First-principles data

| Formula | Symmetry | System | Method | Remark | Result | measured |
|---|---|---|---|---|---|---|
| RuNiAl2 | Fm-3m | - | PET-MAD-S 1.6 (machine-learned potential) | - | mean atomic volume 12.5 Å³ per atom | - |
| ordered Nb0.5Ta0.5Mo | P4/mmm | - | PBEsol | - | D_calc 11.86 g/cc; average nearest-neighbor distance 2.766 Å; cell parameter a 3.196 Å; unit-cell parameter c 6.385 Å; mean distance between the niobium site and the 8 closest atoms 2.764 Å | - |
| MgCd | Pm-3m | - | PBEsol | doubtful | average electron speed at the Fermi level 12.45 10⁵ m/s | - |
| Li6Hf2O7 | C2/c | +3% equibiaxial strain in (001), other strain components zero | HSE06@PBE | - | calculated energy band gap 5.82 eV | - |
| erbium orthoniobate | I-4m2 | - | PBEsol | - | density of states within about 0.2 eV of the Fermi energy 1.067 states/eV per atom; electron spin polarization in an energy window around EF -100 %; highest spin magnetic moment among all atomic sites 2.854 μ_B | - |
| EuVGe3 | P6_3/mmc | - | PBE+U | - | highest spin magnetic moment among all atomic sites 6.690 μ_B | - |
| AuBiTe2 | R3m | - | PBE | doubtful: it includes the strain energy of another functional's geometry | heat of formation 0.02 eV/atom | - |
| ordered AlSb0.75P0.25 | P-43m | - | PET-OMAD-S (machine-learned potential) | - | mean atomic volume 26.7 Å³ per atom | - |
| ordered Ti0.5Zr0.5O2 | P2_1 | - | PBE | doubtful | mh* (harmonic average over directions) 3.464 m0 | - |
| Cs2ZrBr3I3 | R3m | +3% equibiaxial strain in (0001), other strain components zero | PBEsol | - | calculated energy band gap 2.01 eV | - |
| Na5CoSO2 | P4/mmm | - | vdW-DF-cx | - | calculated energy band gap 0.49 eV | - |
| ordered Cd0.5Zn0.5O | P3m1 | (0001)-plane biaxial strain: +4.5% | r2SCAN | - | mean atomic volume 14.5 Å³ per atom | - |
| BiSbS3 | - | freestanding sheet, under an in-plane biaxial strain of +2.4% | HSE06@PBE | doubtful | electron affinity 5.31 eV | - |
| 4H-BaSrMn2O6 | - | - | PBEsol | not the ground state | cell parameter a 5.548 Å; unit-cell parameter c 9.104 Å; D_calc 5.896 g/cc; average nearest-neighbor distance 2.077 Å; shortest bond length from O to its first coordination sphere 1.902 Å; largest O–ligand distance in the first coordination shell 1.903 Å | - |
| Hg2BeSeTe2 | I-4m2 | - | SevenNet-l3i5 (machine-learned potential) | - | B0 45 GPa | - |
| scandium orthoniobate | Cmmm | +2.25% [001]/[100] shear strain | CHGNet 0.3.0+D3(BJ) (machine-learned potential) | - | total energy per atom referenced to zero strain 1.636 meV atom⁻¹; stress in shear 1.898 GPa | - |
| Sr5Hg4Al | P4/mmm | - | SevenNet-l3i5 (machine-learned potential) | - | G_VRH 14.23 GPa; Young's modulus (Voigt–Reuss–Hill average) 36.73 GPa; elastic tensor component C11 44.43 GPa; elastic tensor component C12 21.54 GPa; elastic tensor component C13 21.83 GPa; elastic tensor component C33 43.98 GPa | - |
| cubic strontium titanium trioxide | - | Pmmm initial structure | PBEsol | without LO-TO splitting | top zone-centre optical mode 533 cm-1 | highest zone-centre phonon = 546.1 cm⁻¹ (cubic perovskite, single crystal, 300 K, FTIR reflectivity) |
| fluorite-type SrCl2 | Fm-3m | +2% biaxial strain in the (001) plane | PBEsol | without LO-TO splitting | top zone-centre optical mode 184 cm-1 | - |
| Sr2HfSi2O8 | P4bm | - | r2SCAN | doubtful | mh* (harmonic average over directions) 7.090 m0 | - |
| Ta3Nb2VN6 | Pm | - | PET-OMat-S (machine-learned potential) | - | lowest ω_opt(Γ) (< 0 if imaginary) 148.7 cm-1 | - |
| IrCo3Si4 | R3 | +3% [0001]/[1-100] shear strain | r2SCAN | - | total energy per atom referenced to zero strain 3.388 meV atom⁻¹; stress in shear 3.251 GPa | - |
| B2TaNbO8 | I-4m2 | - | HSE06@PBE | - | calculated Eg (direct) 5.270 eV | - |
| magnesium titanium trioxide | I4/mcm | - | LDA | doubtful | average electron effective mass 0.74 m0 | - |
| CdHgBeTe3 | P3m1 | - | PBE+D3(BJ) | - | average electron effective mass 0.06 m0 | - |
| NbSi2C3 | I-4m2 | uniaxially strained by -2% along [001] | r2SCAN | - | cell parameter a 3.188 Å; unit-cell parameter c 13.68 Å; D_calc 4.421 g/cc; average nearest-neighbor distance 1.930 Å; shortest bond length from C to its first coordination sphere 1.897 Å; largest C–ligand distance in the first coordination shell 2.074 Å | - |
| OsRuAs4 | P2/m | +0.75% uniaxial strain along [001] | PBE | - | lowest ω_opt(Γ) (< 0 if imaginary) 129.0 cm-1 | - |
| TaNb2C3 | P-3m1 | (0001)-plane biaxial strain: +1.6% | MACE-MPA-0 (machine-learned potential) | - | mean atomic volume 11.6 Å³ per atom | - |
| Si7Ge | P-43m | -1.2% biaxial strain in the (001) plane | GFN1-xTB (tight binding) | - | total energy per atom referenced to zero strain 2.653 meV atom⁻¹; avg. in-plane stress (+ = tension) -1.611 GPa | - |
| K2PdC2 | P-3m1 | (10-10)-plane biaxial strain: -0.75% | PBE | doubtful | average electron effective mass 0.36 m0 | - |
| BC2N | Pmm2 | +4.5% uniaxial strain along [010], other dimensions held | PBE | - | average nearest-neighbor distance 1.551 Å; shortest bond length from C to its first coordination sphere 1.527 Å; largest C–ligand distance in the first coordination shell 1.633 Å | - |
| delafossite copper indium oxide | R-3m | - | SCAN | doubtful | mh* (harmonic average over directions) 3.184 m0 | - |